Within ωB97M-V//ωB97X-D3(BJ), the gas-phase dissociation SnH2(py)⁺ → SnH(py) + H⁺ (py: pyridine) (remark: not checked against measurements) is found to have a dissociation energy at 0 K of 9.37 eV. anatase TiO₂(101) after O-to-Cl exchange of 3.4 O atoms/nm² (2 Cl per O removed), starting from the clean surface (1.16 nm² surface cell) was studied in HSE06//r2SCAN+rVV10, where its highest occupied level of the slab (relative to vacuum) equals -8.99 eV and its lowest unoccupied level of the slab (relative to vacuum) equals -5.85 eV. Within r2SCAN + SOC, MgNi2Sn (Fm-3m) (remark: not checked against measurements) is found to have a Fermi surface area summed over both spins of 37.2 Å⁻², a mean Fermi velocity of 7.10 ×10⁵ m/s and a density of states at the Fermi level of 0.475 states/(eV atom). the decomposition of surface-bound CH₃OH to surface-bound CH₃O and hydrogen adatom on W(110) was studied in r2SCAN+rVV10//rev-vdW-DF2 (remark: not checked against measurements), where its reaction energy (each species adsorbed separately) equals -1.67 eV. Within ωB97M(2)//PBE0-D3(BJ), the gas-phase reaction Cu2(iPr-amd)2 → 2 Cu(iPr-amd) (iPr-amd: N,N'-diisopropylacetamidinate) (remark: not checked against measurements) is found to have a dissociation enthalpy at 298 K of 442.3 kJ/mol. Within scalar-relativistic ωB97M-V, a pair of neutral S and Ga atoms in vacuum (lowest state found, E(AB) − E(A) − E(B)) (remark: not checked against measurements) is found to have an interaction energy (1.8 Å apart) of -2.630 eV and an interaction energy (2 Å apart) of -3.550 eV. Within LAK on r2SCAN geometries, the 24 In atoms in a-InGaZnO₄ cooled at a rate of 270 × 10¹² K/s (pristine, quenched model 7) (remark: such values missed their lab check, which had only other elements; a learned potential made the glass) is found to have a mean size of the quadrupole coupling C_Q of ¹¹⁵In (over all) of 204 MHz, a mean size of the quadrupole coupling C_Q of ¹¹⁵In (over the 9 bonded to 5 O) of 227 MHz and a mean size of the quadrupole coupling C_Q of ¹¹⁵In (over the 13 bonded to 6 O) of 189 MHz. Within scalar-relativistic PBE0, an isolated pair of neutral H and P atoms (lowest electronic state found, head-on collision, by centre-of-mass energy) (remark: not checked against measurements) is found to have a distance of closest approach (at 1 eV) of 0.992 Å, a distance of closest approach (at 3 eV) of 0.931 Å, a distance of closest approach (at 10 eV) of 0.802 Å, a distance of closest approach (at 30 eV) of 0.628 Å, a distance of closest approach (at 100 eV) of 0.4012 Å and a distance of closest approach (at 300 eV) of 0.228 Å. atomic F adsorbed on hydroxylated β-Ga2O3(010), with 5.8 terminal OH and 5.8 bridging OH per nm² (coverage 0.73 per nm²) was studied in RPBE-D3//r2SCAN+rVV10 (remark: not checked against measurements; a bond of the surface opens), where its adsorption energy (negative if bound) equals -2.14 eV and its adsorption energy (against half a free F2 molecule) equals -1.16 eV. Within transition-state theory on rev-vdW-DF2//r2SCAN+rVV10, the reaction [C2H3O2]* + RuCp2 → C5H5* + [C2H3O2]Ru(C5H5) (RuCp2 = bis(cyclopentadienyl)ruthenium) at a full inhibitor layer of acetic acid (bound by AcOH + OH* → C2H3O2* + H2O; 3.4 per nm²), less one molecule per cell, on a-SiO₂ (4.1 OH/nm²) (at a gas pressure of 10 Pa, in a 1.45 nm² simulation cell) (remark: not checked against measurements; from a constrained structure, not a true saddle; one patch of a glass that a learned potential made; the slab has a lower form; with estimated vibrations) is found to have a log10 of the rate constant of the reaction from the adsorbed state in s⁻¹ (250 °C) of -15.5. the reaction RhCl(CO)₂* + B* → Rh(CO)₂* + BCl* on the Rh(211) surface was studied in harmonic transition-state theory on r2SCAN+rVV10//rev-vdW-DF2 (remark: the same calculation in rev-vdW-DF2 missed its lab check on barriers; a lower path, on which other bonds change too, may exist; the barrier may be too low, as DFT didn't follow the whole path; the slab's lower magnetic state isn't used), where its log10 of the forward rate constant in s⁻¹ (200 °C, per site at unit coverages) equals -2.7, its log10 of the forward rate constant in s⁻¹ (300 °C, per site at unit coverages) equals 0.0, its log10 of the forward rate constant in s⁻¹ (400 °C, per site at unit coverages) equals 1.9 and its log10 of the backward rate constant in s⁻¹ (300 °C, per site at unit coverages) equals 1.7. interstitial Ag near the a-HfO₂/a-In₃GaZn₂O₈ interface (0.5 Å into the amorphous In3GaZn2O8 from interface 2, bonded to 4 O at charge +3, bonded to 3 O + 1 Zn at charge +1) was studied in HSE06 hybrid DFT (remark: one site in one model), where its net spin moment (charge state +1) equals 0.00 μB, its length of the Ag atom's shortest bond, to O (charge state +1) equals 2.181 Å and its intrinsic atomic orbital (IAO) charge of the Ag atom (charge state +1) equals 0.73 e. Within r2SCAN+rVV10, a Cl atom (bonded to Al and 2 Ru of the surface) of reacted HCl (split into Cl (on Al and Ru) and H (on Ru)) on bare RuAl(110) (coverage 1.00 per nm²) (remark: other products may be lower) is found to have a bond length Cl-Al (to the surface) of 2.42 Å, a shortest bond length Cl-Ru (to the surface) of 2.48 Å, a longest bond length Cl-Ru (to the surface) of 2.50 Å and a height above the adsorbate-free surface's top heavy atom of 1.9 Å. hexagonal LuAuGe (No. 186) was studied in r2SCAN meta-GGA, where its lattice constant a equals 4.394 Å and its lattice constant c equals 7.152 Å. When it is measured, a = 4.378, c = 7.114 Å (X-ray diffraction). Within r2SCAN + T-matrix and Boltzmann transport, Cd on Ge's site in diamond-cubic Ge (Fd-3m) (charge -2, no free-carrier scattering) (remark: this method missed its lab check on dopants that give free carriers) is found to have a lattice thermal conductivity at 300 K (1e17 defects/cm³) of 60.3 W/(m K), a lattice thermal conductivity at 300 K (1e18 defects/cm³) of 59.3 W/(m K), a lattice thermal conductivity at 300 K (1e19 defects/cm³) of 53.1 W/(m K), a lattice thermal conductivity at 300 K (1e20 defects/cm³) of 36.3 W/(m K) and a lattice thermal conductivity at 300 K (1e21 defects/cm³) of 16.3 W/(m K). Within r2SCAN + Landauer transport, Si at the symmetric tilt GB in hcp Ru with boundary plane (112̄4) and tilt axis [11̄00] (interstitial segregant, 3.1 atoms/nm² of boundary) (remark: this method missed its lab check on pure metals' clean boundaries; may not be converged) is found to have a specific resistance added to the clean boundary's of -0.090 fΩ m², a specific resistance of 0.653 fΩ m², a mean electron reflection probability of 53.5 % and a Landauer conductance per area of 0.8191 ×10¹⁵ S/m². the reaction Mo(CO)₆* + O* → Mo(CO)₅* + CO₂* on Mo(110) precovered with 9.1 O per nm² (surface cell area 1.75 nm²) was studied in harmonic transition-state theory on rev-vdW-DF2 (remark: this method missed its lab check on clean surfaces' barriers; the barrier may be too high, as the path starts above the reactants' lowest state; the saddle has no imaginary mode on a rigid slab; may be too fast, as any rise to the separated fragments isn't counted), where its log10 of the forward rate constant in s⁻¹ (200 °C, per site at unit coverages) equals -13.8, its log10 of the forward rate constant in s⁻¹ (300 °C, per site at unit coverages) equals -9.3 and its log10 of the forward rate constant in s⁻¹ (400 °C, per site at unit coverages) equals -6.2. the gas-phase reaction Al(CH3)2Cl → Al(CH3)Cl + CH3 was studied in CCSD(T)//PBE0-D3(BJ) (remark: not checked against measurements), where its reaction enthalpy at 298 K equals 345.3 kJ/mol. Within r2SCAN meta-GGA, a Ga atom (neighbours O at 1.89, 1.92, 2.04 and 2.05 Å; H at 1.62 Å; nearest metal Ga at 3.09 Å; 1.62 Å from the defect) at an O vacancy holding one H (charge +1; as H on metal; the missing O was bonded to 1 In and 2 Ga; nearest metals Ga at 1.8 Å, In at 2.2 Å, Ga at 2.3 Å, Ga at 3.4 Å and Ga at 3.7 Å) in amorphous In-Ga mixed oxide with a molar In-to-Ga ratio of 1:5 (remark: such values missed their lab check; a learned potential made the glass) is found to have a quadrupole coupling C_Q of ⁷¹Ga of 16.9 MHz and a field-gradient asymmetry η of 0.75. Within HISS + one-dimensional multiphonon theory with HSE06 coupling, a B-for-Ga substitution in hexagonal GaN (spin state with total moment 1 μB for defect charge +1 and 0 μB for defect charge 0) (remark: from an extrapolated curve; other routes probably dominate; such values missed their lab check badly, and real capture can be far faster) is found to have a direct multiphonon capture cross-section at 300 K (hole capture at charge 0) of 5e-23 cm². An O atom (bonded to 1 Ga and 3 Zn; 2.95 Å from the defect) at interstitial H (charge +1; as a hydroxyl; nearest metals Ga at 2.4 Å, In at 2.4 Å, Zn at 2.5 Å, Ga at 2.6 Å and Ga at 2.9 Å) in amorphous indium gallium zinc oxide with an atomic ratio of In:Ga:Zn = 2:3:1 was studied in LAK on r2SCAN geometries (remark: such values missed their lab check; a learned potential made the glass), where its quadrupole coupling C_Q of ¹⁷O equals -1.96 MHz. Within HSE06 hybrid DFT, the tetragonal polymorph of Hf₀.₅Zr₀.₅O₂ (P42/nmc) with 12.5% of its cation sites taken by Y and 6.25% by W (fully relaxed, single Hf₁₃Zr₁₃Y₄W₂O₆₄ SQS) (remark: not checked against measurements; the tetragonal cell is distorted, and is tetragonal only on average) is found to have a mean optical permittivity of 4.50. Within RPBE at r2SCAN's lattice, the Ti–H complex (Ti_Si–Hᵢ) in beta-Si₃N₄ (defect charge -1, Cs point symmetry) is found to have a bond length H-Ti (at the defect) of 1.743 Å. Within RPBE//rev-vdW-DF2, SiF adsorbed on Si/Ti-terminated Ti5Si3(0001) (remark: the same calculation in rev-vdW-DF2 missed its lab check; its magnetic state may differ from rev-vdW-DF2's; the program warned about an electronic state) is found to have a formation energy (against HF(g), SiH4(g) and H2(g)) of -1.31 eV.